DFT results

As3 Cd2 Li3 Mg1 (I-4m2) was studied in r2SCAN+rVV10, where its E_form equals -0.67 eV per atom.
Within r2SCAN, BaGeP2 (I-42d) is found to have an E_form of -0.71 eV per atom.
Within r2SCAN, ordered Hg0.25Zn0.75S (I-42m) is found to have a cell volume per atom of 21.0 A^3/atom.
Within r2SCAN, Al2 Au2 Sr1 (P4/nmm) is found to have a room-temperature resistivity of 24.4 micro-ohm cm.
Within r2SCAN+rVV10, Ba1 Na1 P1 (P63/mmc) is found to have an E_form of -0.94 eV per atom.
Within HSE06, tin monosulfide (SnS) (P21/m) is found to have a computed band gap of 0.63 eV. In the lab, SnS (alpha-SnS, orthorhombic Pnma) shows a band gap of 1.05 eV.
Within r2SCAN+rVV10, KThSe4 (Cmmm) is found to have a width of the spectral range with hyperbolic behavior of 2.65 eV, a CIE 1976 a,b chroma of 8, a color coordinate L* of 72, an a* of -3, a CIELAB b* of 8 and a minimum plasma energy over polarizations of 0.05 eV.
cesium astatide (CsAt) (Fm-3m) was studied in HSE06, where its computed band gap equals 4.12 eV.
thallium(I) orthoborate (Tl3BO3) (P63/m) was studied in r2SCAN, where its cell volume per atom equals 20.1 A^3/atom. When it is measured, the volume is 20.09 Å³/atom (diffraction).
Within r2SCAN+rVV10, at 0 K, by one route, ferroelectric potassium dihydrogen arsenate is found to have a Psp of 6.9 μC/cm². Experimentally, KH2AsO4 (Fdd2) has a spontaneous polarisation of 5 μC/cm² (maximum value, below Curie temperature).
Within HSE06, Bi1 La3 O6 (P-3m1) is found to have an E_form of -2.89 eV per atom.
stannite-type copper manganese tin selenide was studied in r2SCAN, where its m*_DOS,e equals 0.08 m_0, its m*e along the lightest axis equals 0.10 m_0, its largest principal value of the conduction-band effective mass tensor equals 0.11 m_0, its vertical energy gap from the conduction band edge to the next band up equals 1.38 eV, its hole density-of-states effective mass equals 1.65 m_0 and its minimum eigenvalue of the hole effective-mass tensor equals 0.91 m_0.
LiFeS2 (I-42d) was studied in HSE06, where its computed direct band gap equals 2.71 eV.
Ag1 Cu4 Lu1 (F-43m) was studied in r2SCAN, where its magnetization M equals 0.00 Bohr magnetons per atom.
O6 Si2 Ti1 (P43212) was studied in r2SCAN+rVV10, where its magnetization M equals 0.00 Bohr magnetons per atom.
Within r2SCAN+rVV10, KNaSb2S4 (C2) is found to have a computed band gap of 1.47 eV.